Computed values

According to DFT (PBEsol), Sr2Hf2SiCl5 (Immm) has a V/N of 23.5 Å^3/atom. According to DFT (PBE), AuHgGe8 (C222) has a theoretical bandgap energy of 0.00 eV. According to DFT-LDA, Sc2InGaN4 (P2/m, no. 10) has a heat of formation of -1.41 eV atom⁻¹. According to r2SCAN+rVV10, ZrTi2Nb2N5 (R3m, no. 160) (remark: doubtful) has a density of states N(E) averaged over approximately EF ± 0.2 eV of 0.383 states/eV per atom. As measured, unstrained SrRuO3 (orthorhombic perovskite, Pnma) has a saturation moment per atom of 0.32 μB (single crystal, magnetization). At the DFT (PBEsol) level, SRO (I4/mcm, no. 140) (uniaxial ε_[100] = +1.5%, ε⊥ = 0) shows a total magnetic moment per atom of 0.33 μB per atom. At the DFT (PBEsol) level, MgAl2HfO6 (R32, no. 155) shows a theoretical bandgap energy of 3.72 eV. At the EAM (force field) level, NiCu4 (R-3m) shows a min. optical phonon freq. at Γ (imag. as negative) of 66.94 cm^-1. According to PET-MAD-S 1.6 (machine-learned potential), Al8P3As5 (Cm, no. 8) (50% unlike-species pairs, Cm ordering) has a V/N of 22.0 Å^3/atom. According to PBEsol+D3(BJ), InGa3S4 (P3m1, no. 156) (remark: doubtful: it includes the strain energy of another functional's geometry) has a heat of formation of -0.68 eV atom⁻¹. At the DFT (PBE) level, LaMnCo (Imma, no. 74) shows a density of states N(E) averaged over approximately EF ± 0.2 eV of 0.892 states/eV per atom, a spin polarization near the Fermi level of -8.32 % and a maximum local spin moment of 2.722 Bohr magnetons. According to DFT (PBE), Ba2RuNbO6 (Fm-3m, no. 225) has a heat of formation of -2.41 eV atom⁻¹. According to PET-MAD-S 1.6+D3(BJ) (machine-learned potential), CdSnO2 (P21/m, no. 11) (pressurized to 8 GPa) has a V/N of 14.9 Å^3/atom.